hexagonal Rb$_5$AuSe$_3$ (space group P-62m); PET-MAD-S 1.6 (machine-learned potential) (remark: without LO-TO splitting); highest phonon wavenumber at q = 0 (without LO–TO splitting) 155 cm⁻¹
K2LiFeP2 (space group Ibam); GGA-PBE; formation enthalpy -0.46 eV atom⁻¹
monoclinic LaAlNb$_2$O$_8$ (space group C2); GGA-PBE; formation enthalpy -2.85 eV atom⁻¹
tetragonal In$_3$PAs$_2$ (space group I-4m2); LAK; volume 28.8 Å³/atom
Si (space group C2/m), +1.6% biaxial strain in the (001) plane, other dimensions held; modified Tersoff (force field) (remark: without LO-TO splitting); highest phonon wavenumber at q = 0 (without LO–TO splitting) 595 cm⁻¹; vs lab value: unstrained Si (Fd-3m): highest zone-centre phonon 520 cm⁻¹ (Raman scattering)
monoclinic GeSi$_2$O$_6$ (space group C2); PBEsol+D3(BJ); electron effective mass m* 0.54 m_e
monoclinic ordered Hf$_{0.5}$Ti$_{0.5}$O$_2$ (space group C2/m), ε$_{biax}$ = +3% in the (010) plane, all other strains zero; optB88-vdW; calculated lowest direct bandgap 2.810 eV
1T-TiTe2 (space group P-3m1), +1% biaxial strain in the (0001) plane; PBE+D3(BJ) (remark: without LO-TO splitting); highest phonon wavenumber at q = 0 (without LO–TO splitting) 277 cm⁻¹
trigonal W$_3$NbS$_7$Se (space group P3m1); PBE+rVV10L; DOS near E$_F$ (about ±0.4 eV) 0.196 states/eV per atom
monoclinic LiPSe$_2$ (space group Cc); GGA-PBEsol; hole effective mass (harmonic mean over directions) 0.327 m_e
Pb2HfNbO6 (space group P4/mmm), +2.4% biaxial strain in the (110) plane, other dimensions held; MACE-MPA-0 (machine-learned potential); ΔE vs. the undeformed cell 18.14 meV atom⁻¹; average in-plane stress (tensile positive) 8.145 GPa
Ba2SrTi3O9 (space group Amm2); GGA-PBEsol; electron effective mass m* 0.63 m_e
Pt3Cd3Ga2 (space group Pmm2), +0.8% uniaxial strain along [001]; GGA-PBE; average lateral strain -0.257 %
monoclinic Hf$_2$ZrNiSi$_4$ (space group Pm), [010] axis strained uniaxially by +1%; MACE-MPA-0 (machine-learned potential); ΔE vs. the undeformed cell 0.744 meV atom⁻¹; uniaxial stress (tension positive) 1.462 GPa
rhombohedral PbSnS$_2$ (space group R-3m); PET-OMat-S (machine-learned potential); formation enthalpy -0.49 eV atom⁻¹
tetragonal HfSnSe$_4$ (space group P-4m2); GGA-PBE; volume 25.8 Å³/atom
CrPtS4 (space group P2/m), +3% biaxial strain in the (100) plane, other dimensions held; HSE; largest local spin magnetic moment μ$_{spin}$ 2.857 Bohr magnetons
hexagonal WReS$_2$Se$_2$ (space group P-6m2); PBE+D3(BJ); DOS near E$_F$ (about ±0.2 eV) 0.443 states/eV per atom; spin polarisation of the electronic states near the Fermi level 8.21 %; largest local spin magnetic moment μ$_{spin}$ 0.324 Bohr magnetons
tetragonal BaPb$_2$Sn$_3$O$_9$ (space group P4/mmm); MACE-MPA-0 (machine-learned potential); lowest zone-center optical phonon frequency (negative if imaginary) -104.1 cm⁻¹
monoclinic WMo$_3$S$_4$Se$_4$ (space group Pm); PBE+D3(BJ); calculated E$_g$ 0.74 eV
rhombohedral RuPt$_2$NiSi$_2$ (space group R-3m); LAK; DOS near E$_F$ (about ±0.2 eV) 0.642 states/eV per atom
C14 Laves phase TiFe2 (space group P63/mmc); RPBE (remark: doubtful); DOS near E$_F$ (about ±0.4 eV) 1.035 states/eV per atom; spin polarisation of the electronic states near the Fermi level -11.07 %; largest local spin magnetic moment μ$_{spin}$ 1.928 Bohr magnetons; vs lab value: ordered moment 1.4 μB (for Fe, the largest, on the 6h site, at 4 K)
monoclinic ordered Ge$_{0.5}$Si$_{2.5}$N$_4$ (space group Pm), ε = +3% along [010], all other strain components zero; GFN1-xTB (tight binding); calculated lowest direct bandgap 3.901 eV
LuInGa2O6 (space group P-3m1), -1% biaxial strain in the (0001) plane; GGA-PBEsol; lattice parameter a 3.339 Å; c-axis length 11.95 Å; density ρ 7.562 g/cc; ⟨d$_{NN}$⟩ 1.988 Å; d$_{min}$(Lu–first shell) 2.186 Å; distance from lutetium to the furthest atom in its first coordination sphere 2.186 Å